[PBEsol+SOC] HfVSi (hafnium vanadium silicide) (P4/nmm) (remark: doubtful: it includes the strain energy of another functional's geometry): formation energy = -0.77 eV per atom
[DFT-r2SCAN] InAlGa4N2As4 (P1): density = 5.432 g/cm³, mean distance to the nearest neighbour = 2.138 Å, lattice constant a = 6.484 Å, lattice constant b = 6.501 Å, lattice constant c = 6.575 Å, mean distance from Al to its nearest neighbour = 1.887 Å
[DFT-r2SCAN] Ba3As2O8 (R-3m): volume = 15.8 Å³ per atom [measured: volume 15.63 Å³/atom (diffraction)]
[DFT-r2SCAN] RbKInF5 (rubidium potassium indium fluoride) (Pmmm): density = 3.438 g/cm³, mean distance to the nearest neighbour = 2.299 Å, lattice constant a = 4.164 Å, lattice constant b = 6.112 Å, lattice constant c = 6.346 Å, mean distance from the In site to its 6 nearest neighbours = 2.059 Å
[DFT-r2SCAN] Sn2C3Si3 (Cmm2): density of states within about 0.2 eV of the Fermi level = 0.313 states/eV per atom
[DFT-HSE06] CoPdGe2Si2 (R-3m): formation energy = -0.20 eV per atom
[PET-OMAD-S (machine-learned potential)] MoLi3O3F3 (R3), at 1.5 GPa: volume = 10.0 Å³ per atom
[PET-MAD-S 1.6 (machine-learned potential)] RbNa2BiBr6 (rubidium sodium bismuth bromide) (R3): lowest optical phonon at the zone centre (negative if imaginary) = 38.38 cm⁻¹
[PET-OMat-S (machine-learned potential)] IrNiSi2 (iridium nickel silicide) (Pmn21) (remark: without LO-TO splitting): highest zone-center phonon frequency = 456 cm⁻¹
[PET-MAD-S 1.6 (machine-learned potential)] LiSnAs (lithium tin arsenide) (P63mc): volume = 22.6 Å³ per atom
[MACE-MPA-0 (machine-learned potential)] V-Mo-Cr compound V2MoCr (Fm-3m): bulk modulus = 246 GPa
[DFT-PBEsol] V-Mn compound VMn2 (I4/mmm): density of states within about 0.2 eV of the Fermi level = 1.152 states/eV per atom, mean Fermi velocity = 3.139 10⁵ m/s, shear modulus (Hill average) = 122.0 GPa, Young's modulus (Hill average) = 318.9 GPa, elastic constant C11 = 486.8 GPa, elastic constant C12 = 172.2 GPa
[HISS] InGaAl2N4 (indium gallium aluminum nitride) (P3m1): calculated smallest direct gap = 3.055 eV
[EAM (force field)] 4H-Ag (P63/mmc), -1.2% uniaxial strain along [11-20]: lowest optical phonon at the zone centre (negative if imaginary) = 52.52 cm⁻¹
[optPBE-vdW] Mg-Ag-Zn-Ga compound MgAg4Zn2Ga (P4/mmm): calculated band gap = 0.00 eV
[DFT-HSE06] Fr3ScF6 (I4/m): calculated band gap = 7.66 eV
[DFT (LDA)] Cu5Ge (copper germanide) (R32): lowest optical phonon at the zone centre (negative if imaginary) = 117.9 cm⁻¹
[CAM-B3LYP] BeCdSn2P4 (I-4): calculated band gap = 4.03 eV
[r2SCAN+D3(BJ)] AgAcOSe (P4/nmm), +1.5% biaxial strain in the (110) plane: calculated smallest direct gap = 1.473 eV
[DFT-r2SCAN] Co-Ni-Ga compound Co2NiGa (F-43m): density of states within about 0.2 eV of the Fermi level = 1.117 states/eV per atom, mean Fermi velocity = 2.832 10⁵ m/s, spin polarisation near the Fermi level = -70.69 %, largest spin moment on one atom = 2.054 μB
[DFT-r2SCAN] Ti-Pd compound TiPd (Pmma), on the lattice of TiAg: lowest optical phonon at the zone centre (negative if imaginary) = 64.90 cm⁻¹
[PET-OMat-S (machine-learned potential)] NbCrCo (Imma): volume = 13.3 Å³ per atom
[AM05] W-Cu-Ag compound WCu2Ag (P4/mmm), on the lattice of WPd2Ag: density of states within about 0.2 eV of the Fermi level = 0.576 states/eV per atom, mean Fermi velocity = 4.600 10⁵ m/s
[DFT-r2SCAN] Sc2Ni2Si (Immm), -0.75% biaxial strain in the (001) plane: volume = 15.2 Å³ per atom
[DFT-PBEsol] Zn3HgS2Se2 (C2): volume = 22.1 Å³ per atom
[WC] SrPd2P4 (strontium palladium phosphide) (I4/mmm): formation energy = -0.67 eV per atom
[DFT-r2SCAN] Mg-Sn-Bi compound MgSn2Bi2 (Cmc21) (remark: doubtful): density of states within about 0.4 eV of the Fermi level = 0.409 states/eV per atom
[AFQMC] AgAlS2 (P3m1): cohesive energy = 4.000 eV/atom
[DFT-HSE06] CdPtH6 (cadmium platinum hydride) (R-3), on the lattice of PdPtH6 (remark: without LO-TO splitting): highest zone-center phonon frequency = 2232 cm⁻¹
[optB88-vdW] InGaI6 (C2) (remark: without LO-TO splitting): highest zone-center phonon frequency = 161 cm⁻¹
[DFT-r2SCAN] InGa3P4 (indium gallium phosphide) (P3m1) (remark: without LO-TO splitting): highest zone-center phonon frequency = 384 cm⁻¹
[DFT-r2SCAN] Sr4SiGeO8 (F222): formation energy = -2.98 eV per atom